Simulation summary

The (110) surface of Ag2Al (C2/c) (8.2 Å film) was studied in PBEsol (remark: doubtful: this method may have relaxed the cell to another structure than the given one), where its E_vac − E_F equals 4.29 eV.
Within HSE06, rhombohedral Ba₃W₂O₉ (R3̄c) (remark: doubtful: it includes the strain energy of another functional's geometry) is found to have a ΔH_f of -2.70 eV per atom.
Cu_Au (site 1 of 4) in trigonal Au₄In₃Sn₃ (P3m1) (substituted fraction x = 1/12) was studied in HSE06, where its average DOS within approximately ±0.4 eV of the Fermi level equals 0.316 states/eV per atom.
Within HSE06, a (010)-oriented surface of monoclinic Cu₂InSe₂S (Cc) (5.9 Å thick film) is found to have an E_vac − E_F of 6.02 eV.
Within PBEsol, C_N in rhombohedral HfTiN₂ (R3̄m) (substituted fraction x = 1/14) is found to have an average DOS within approximately ±0.4 eV of the Fermi level of 0.375 states/eV per atom.
Within r2SCAN, a (100)-oriented surface of tetragonal Hg₃ZnSe₄ (I4̄2m) (15.0 Å thick film) is found to have an IP of 6.19 eV.
Within PBEsol, orthorhombic CoSn₄ (Ccce) is found to have a ΔH_f of -0.11 eV per atom.
cubic DyAu₂In (Fm3̄m) was studied in BEEF-vdW, where its average DOS within approximately ±0.4 eV of the Fermi level equals 1.490 states/eV per atom, its spin polarization near E_F equals -72.69 % and its largest single-site spin moment (m_max) equals 4.526 Bohr magnetons.
Zr_Hf (site 1 of 2) in rhombohedral CaHf₄S₈ (R3̄m) (substituted fraction x = 1/8) was studied in r2SCAN+rVV10, where its average DOS within approximately ±0.4 eV of the Fermi level equals 0.310 states/eV per atom.
Within r2SCAN+SOC, Vac_W⁰ in tetragonal Nb₆WZn (I4/mmm) (pure-element reservoirs, 32-atom supercell) is found to have a formation energy of 2.15 eV.
Within PBE0, orthorhombic copper zinc germanium selenide (Cu₂ZnGeSe₄) (Fmm2) is found to have a theoretical band-gap energy of 1.53 eV. Experiment gives Cu2ZnGeSe4 (I-4) a band gap of 1.38 eV (powder, diffuse reflectance).
Within LDA, In substituting for Si in MnFeSi2 (Fm-3m) (1 in 16) is found to have an average DOS within approximately ±0.4 eV of the Fermi level of 0.804 states/eV per atom.
Within HSE06, Sᵢ⁰ in monoclinic Mg₂Cd₅STe₆ (Cm) (28-atom simulation cell) is found to have a theoretical largest E_g near the Fermi energy of 2.050 eV and a theoretical gap between the highest occupied and lowest unoccupied levels of 2.050 eV.
A (101) film of TaAu (about 8 Å thick ({221} on the underlying cubic axes), with Hg for the outermost Au) was studied in v2-sregTM, where its E_vac − E_F equals 4.36 eV.
The (100) surface of GaAl4As3Sb2 (I-4m2) (8.3 Å film) was studied in r2SCAN, where its CBM depth below vacuum equals 4.05 eV.
monoclinic Ge₂PtSe₂Te₂ (C2/m) was studied in TASK, where its electron effective mass m* equals 0.18 mₑ.
Si substituting for Mg in NiAs-type MgTe (P63/mmc) (4.17% Si) was studied in HSE06, where its a equals 4.193 Å, its c equals 6.845 Å, its mean distance between the dopant and its 6 nearest neighbours equals 2.935 Å and its per-atom volume change ΔV/V_0 equals -0.145 %.
A (010)-oriented surface of monoclinic La₃Au₂Si₄ (C2/m) (8.5 Å thick film) was studied in r2SCAN, where its E_vac − E_F equals 3.40 eV.
Within r2SCAN, In substituting for Lu in LiLuC2O6 (R-3) (1 in 4) is found to have a substitutional energy of 5.24 eV.
LaRu2SiAs (I4mm) was studied in SG4, where its theoretical band-gap energy equals 0.00 eV.
Within HSE06, a slab model of the (100) surface of Y₃Sc₇ (≈8-Å-thick layer, film plane {110} in the underlying cubic frame, outermost Sc exchanged for Ti) is found to have a magnetic moment of 0.49 Bohr magnetons per atom.
A (100)-oriented surface of tetragonal TiPd₃ (I4/mmm) (5.8 Å thick film) was studied in HSEsol, where its theoretical band-gap energy equals 0.00 eV.
Within PBEsol, a neutral N vacancy (site 4 of 7) in InGa3Al3N7 (R3m) (42-atom cell, from the pure elements) is found to have a formation energy of 4.75 eV.
Ga_Al (next to 3 C) in rhombohedral Al₆C₃N₂ (R3̄m) (substituted fraction x = 1/24) was studied in PBEsol, where its substitutional energy equals 1.10 eV.
Within r2SCAN+D3(BJ), As_S (site 1 of 3) in monoclinic PtTa₂S₆ (C2/m) (substituted fraction x = 1/18) is found to have a substitutional energy of 1.77 eV.
A 2D form of orthorhombic ScPoBr (Pmmn) (layer number N = 1) was studied in rVV10, where its IP equals 4.80 eV.
tetragonal V₇Rh (I4/mmm) was studied in SevenNet-0 (machine-learned potential), where its second-order elastic constant C44 equals 18.71 GPa, its Poisson's ratio (Voigt–Reuss–Hill average) equals 0.443, its isotropic aggregate V_P equals 5.736 km/s, its transverse sound velocity v_t of the polycrystalline aggregate equals 1.842 km/s and its Debye temperature from elastic wave velocities equals 261.8 K.
A neutral Zr vacancy in YZr2Ga9 (P4/mmm) (24-atom cell, from the pure elements) was studied in PET-MAD-S 1.6 (machine-learned potential), where its formation energy equals 2.21 eV.
Within mBEEF, a (010)-oriented surface of monoclinic La₂AgSi (P2₁/m) (8.8 Å thick film) is found to have a theoretical band-gap energy of 0.00 eV.
Zr_Ga in zinc blende gallium phosphide (F4̄3m) (substituted fraction x = 1/16) was studied in PBEsol (remark: doubtful: the moment doesn't fit the electron count, so bands are partly filled on this k-mesh), where its cell spin magnetic moment equals 0.852 Bohr magnetons and its largest single-site spin moment (m_max) equals 0.323 Bohr magnetons.
Mn substituting for Mg in Mg2FeO4 (I41/amd) (1 in 8) was studied in r2SCAN, where its average DOS within approximately ±0.4 eV of the Fermi level equals 0.286 states/eV per atom, its spin polarization near E_F equals 99.96 %, its cell spin magnetic moment equals 21 Bohr magnetons and its largest single-site spin moment (m_max) equals 3.712 Bohr magnetons.
Within r2SCAN, the (100) surface of SrPdCuAsSb (P4/nmm) (9.0 Å film) is found to have a specific surface energy of 0.68 J/m2.